Computed values

Si3≡Si• dangling bond near the SiO2/Si(001) interface, model 3, 0.8 Å into the Si from interface 2, total charge +1, reaction: Si-H + H on an anion → bare Si + H2 by HISS (remark: one path at one site in one model; the H2 is bound to the site; the same calculation in HSE06 missed its lab check) -> back-reaction barrier, E_b,rev 0.31 eV
adlayer of Me-amd on Si-terminated NiSi2(111), 1.54 nm² cell, Me-amd: N,N'-dimethylacetamidinate by rev-vdW-DF2 -> electron work function at a surface coverage of 0.7 nm⁻² 3.62 eV, layer-averaged Bader charge of the adsorbates at a surface density of 0.7 nm⁻² -0.83 e, electron work function at a surface coverage of 1.3 nm⁻² 2.85 eV, layer-averaged Bader charge of the adsorbates at a surface density of 1.3 nm⁻² -0.87 e, electron work function at a surface coverage of 2.0 nm⁻² 2.40 eV, layer-averaged Bader charge of the adsorbates at a surface density of 2.0 nm⁻² -0.90 e
amorphous ternary oxide containing gallium and zinc in a mole ratio of 1 to 5, O atom (bonded to 1 Ga and 2 Zn; 2.60 Å from the defect) at an O vacancy holding two H (charge +2; as one H on metal and a hydroxyl; the missing O was bonded to 4 Zn; nearest metals Zn at 2.1 Å, Zn at 2.2 Å, Zn at 2.3 Å, Zn at 2.8 Å and Zn at 3.7 Å) by r2SCAN (remark: such values missed their lab check; a learned potential made the glass) -> oxygen-17 quadrupolar coupling C_Q 4.33 MHz, EFG asymmetry parameter η 0.47
added hydrogen atom in amorphous TaN, averaged over the simulated samples, no tunneling contribution by PBEsol + harmonic transition-state theory on rescaled r2SCAN geometries and vibrations (remark: not checked against measurements; for H in metallic glasses such barriers are mostly above the measured ones; a learned potential made the glass; may be off by several orders of magnitude) -> common logarithm of the diffusion coefficient D (m² s⁻¹) at 25 °C -25.2, common logarithm of the diffusion coefficient D (m² s⁻¹) at 100 °C -21.4, common logarithm of the diffusion coefficient D (m² s⁻¹) at 400 °C -14.6
Br⁻ formation from gaseous RhBr4 by electron-induced ion-pair dissociation, leaving RhBr3⁺ by r2SCAN-D4//ωB97X-D3(BJ) (remark: not checked against measurements; a ground state's spin is unsure) -> reaction threshold energy from thermochemistry at 0 K 7.63 eV
amorphous InGaZnO4 of low density (5.53 g/cm³), O atom (bonded to 1 In, 1 Ga and 1 Zn at 1.82 to 2.12 Å), defect-free, quenched sample 1 by LAK on r2SCAN geometries (remark: such values missed their lab check; a learned potential made the glass) -> oxygen-17 quadrupolar coupling C_Q 4.58 MHz
A-La2O3, La monovacancy (V_La), charge -2, spin 1/2, about Cs symmetry, nucleus: La with 8 O at 2.34 to 2.88 Å, 2.75 Å from the atom with the most spin by HSE06 (remark: this charge is never the stable one; the state is in doubt) -> Voronoi spin population of the atom -0.008 electrons, N_p↑ − N_p↓ in the atom's PAW sphere -0.001 electrons, atomic d spin population ρ_d (PAW sphere) -0.004 electrons, atomic f spin population ρ_f (PAW sphere) -0.001 electrons
ZrGa (I4_1/amd, #141), geometry optimized at the r²SCAN level by LAK -> specific Sharvin conductance, (001) plane 0.216 ×10¹⁵ S/m², specific Sharvin conductance, (100) plane 0.450 ×10¹⁵ S/m², specific Sharvin conductance, (110) plane 0.426 ×10¹⁵ S/m², specific Sharvin conductance, (101) plane 0.444 ×10¹⁵ S/m², specific Sharvin conductance, (111) plane 0.423 ×10¹⁵ S/m²
the gas-phase reaction GeMe3(NHMe) → GeMe3 + NHMe by ωB97M(2)//PBE0-D3(BJ) (remark: not checked against measurements) -> bond dissociation enthalpy at 298 K 348.6 kJ/mol
a 5-layer stack of WS2 in AbA BcB CaC AcA CbC stacking, sites lettered from the bottom, anions in capitals by optB86b-vdW (remark: not checked against measurements) -> interlayer gap d between layers 1 and 2 from the bottom, measured between facing atomic planes 3.067 Å, interlayer gap d between layers 2 and 3 from the bottom, measured between facing atomic planes 3.066 Å, interlayer gap d between layers 3 and 4 from the bottom, measured between facing atomic planes 3.074 Å, interlayer gap d between layers 4 and 5 from the bottom, measured between facing atomic planes 3.068 Å
gas-phase ion-pair formation e⁻ + SnMe(NMe2) → Sn(NMe2)⁺ + CH3⁻ + e⁻ by r2SCAN-D4//ωB97X-D3(BJ) (remark: not checked against measurements) -> reaction threshold energy from thermochemistry at 0 K 8.78 eV
reaction AlOCl2(g) → AlCl2(g) + O(g) by CCSD(T)//ωB97X-D3(BJ) (remark: not checked against measurements) -> bond strength (BDE, 0 K) 4.56 eV
gaseous CHF2CHF, name: 1,2,2-trifluoroethyl radical by ωB97X-D3(BJ) -> shortest carbon–fluorine bond length 1.333 Å, maximum C–F bond length 1.375 Å, r(C-C) 1.484 Å, shortest carbon–hydrogen bond length 1.084 Å, maximum C–H bond length 1.094 Å
gas-phase abstraction from SnCl4 by CH3 to form SnCl3 and CH3Cl by CCSD(T)//ωB97X-D3(BJ) -> 298 K reaction enthalpy 9.4 kJ/mol
a free-standing (0001) film of 5 cation layers cut from α (corundum, R-3c) Ga2O3, indexed on a 5.0 × 5.0 × 13.4 Å cell, bare by one-shot HSE06 on r2SCAN+rVV10 orbitals and geometries (remark: not checked against measurements) -> surface energy per unit area (mean of both faces) 1.07 J m⁻², energy relative to the bulk β (C2/m) phase 360.7 meV per cation, energy of the crystal that it was cut from relative to the bulk β (C2/m) phase 72.4 meV per cation
GaMe3 adsorbed on bare θ-TaN(0001), ending in Ta, molecularly adsorbed at 1.12 per nm² by rev-vdW-DF2 (remark: the surface is metastable, as it has a lower form; at best metastable, as a reacted form is lower in r2SCAN+rVV10) -> shortest bond from adsorbate Ga to surface Ta 2.76 Å
CH3OH dissociation into CH3 and OH on the Si-terminated (011) surface of PtSi (lattice axes b < a < c) by rev-vdW-DF2 -> stretched C-O bond length in the TS geometry (bond breaking) 2.08 Å, abs(ν_imag) at the TS, rigid slab 386 1/cm, Bader charge on the adsorbate in the transition state (net) -0.43 e, E_ZPE(TS) − E_ZPE(IS) -0.15 eV
C14 ScOs2 by RPBE (remark: not checked against measurements) -> EPC constant λ 0.882, transport electron-phonon coupling constant λ_tr along a 0.862, transport electron-phonon coupling constant λ_tr along c 0.878, ω_ln (log-averaged phonon frequency) 13.0 meV; vs observed: electron–phonon coupling constant 0.64 (hexagonal Laves C14, MgZn2-type, by McMillan's formula, heat capacity with McMillan inversion)
asymmetric grain boundary in FeB-type TiSi with boundary planes (7 -1 2) and (5 -3 -2) and a misorientation angle of 51° by r2SCAN + Landauer transport (remark: this method missed its lab check on pure metals' clean boundaries; a lower structure may exist) -> area-specific resistance 6.05 fΩ m², ⟨R⟩ for electrons impinging from the (7 -1 2) grain 59.0 %, ⟨R⟩ for electrons impinging from the (5 -3 -2) grain 59.3 %, Landauer conductance per unit cross-sectional area 0.09786 ×10¹⁵ S/m²
the gas-phase dissociative electron attachment e⁻ + IrH(chd) → Ir(chd) + H⁻, chd: 1,3-cyclohexadiene by r2SCAN-D4//ωB97X-D3(BJ) (remark: not checked against measurements) -> reaction threshold energy from thermochemistry at 0 K 3.04 eV
the gas-phase ion-pair formation e⁻ + SH(OEt) → S(OEt)⁺ + H⁻ + e⁻ by ωB97M-V//ωB97X-D3(BJ) (remark: not checked against measurements) -> reaction threshold energy from thermochemistry at 0 K 11.15 eV
(La, Al) co-doped Ruddlesden-Popper Sr2TiO4 (2 La on Sr sites and 2 Al on Ti sites per 4 formula units), lowest arrangement found, stress-free, space group Pmma, the ideal Ruddlesden-Popper cell's axes a ≤ b by PBEsol on r2SCAN+rVV10 geometries (remark: not checked against measurements) -> site-averaged aa component of the O Born effective charge tensor -2.54 e, average Z*_bb(O) -2.54 e, Born effective charge along c averaged over all O ions -2.53 e
gas-phase insertion reaction of SiH2 with AlCl3 giving Al(SiH2Cl)Cl2 by CCSD(T)//ωB97X-D3(BJ) -> 298 K reaction enthalpy -162.6 kJ/mol
InAl7N8 (Cm, #8), Si atom occupying a N lattice site (Si_N), ordered-alloy cell, site 2a, Al coordination number 4, mean interatomic distance to these Al atoms 1.94 Å by r2SCAN with HSE06 band edges (remark: such peaks were too low in GaN; this method missed its lab check on levels) -> E_em (radiative h⁺ capture, initial charge -1) 2.15 eV